DFT results

* CdMg<sub>2</sub>CaTe<sub>3</sub>Se (P1, no. 1): PET-OMat-S (machine-learned potential) bulk elastic modulus 23 GPa
* tetragonal Nb<sub>4</sub>N<sub>3</sub>, -1.5% uniaxial deformation along [110]: PET-OMat-S (machine-learned potential) V/N 12 Å³ per atom
* CClN (P4/nmm, no. 129): HSE06+D3 electron effective mass 0.77 m_0
* AgCo<sub>8</sub> (I4/mmm, no. 139), in the Ir<sub>8</sub>Ag lattice: DFT (PBEsol) average DOS within approximately ±0.2 eV of the Fermi level 1.422 states/eV per atom, near-E<sub>F</sub> spin polarization -77.66 %, maximum site-projected spin moment 1.942 Bohr magnetons
* AlIn<sub>6</sub>Sb<sub>7</sub> (R3m, no. 160), +0.75% uniaxial deformation along [1-100]: HSE06 hybrid DFT computed E<sub>g</sub> (direct) 0.452 eV
* Zn<sub>2</sub>Pb<sub>3</sub>Te<sub>5</sub> (R-3m, no. 166): PET-MAD-S 1.6 (machine-learned potential) lowest zone-center optical phonon frequency (negative if imaginary) -46.91 cm⁻¹
* ordered PbMg<sub>0.5</sub>Zn<sub>0.5</sub>S<sub>2</sub> (Pmmm, no. 47), in the Pb<sub>2</sub>MgZnSe<sub>4</sub> lattice: BLYP computed energy gap 0.0 eV
* Mn<sub>3</sub>MgSe<sub>2</sub>Te<sub>2</sub> (P3m1, no. 156): HSE06 hybrid DFT maximum site-projected spin moment 4.565 Bohr magnetons
* Ba6Ni5O15 (R32), at 3 GPa: DFT (PBEsol) maximum site-projected spin moment 1.474 Bohr magnetons
* ZnAg<sub>2</sub>SiSe<sub>2</sub>Te<sub>2</sub> (C2, no. 5), in the Ag<sub>2</sub>CdSiSe<sub>2</sub>Te<sub>2</sub> lattice: DFT (PBEsol) (remark: doubtful: the gap is so narrow that the bands may be crossed or inverted) computed E<sub>g</sub> (direct) 0.098 eV
* CoZr<sub>2</sub>N<sub>2</sub> (I4/mmm, no. 139): MACE-MPA-0 (machine-learned potential) enthalpy of formation -1.4 eV/atom
* ZnP2 (R3m), -0.5% biaxial strain in the (11-20) plane: BEEF-vdW V/N 16 Å³ per atom; vs observed: unstrained ZnP2 (P43212): volume 19.82 Å³/atom (diffraction)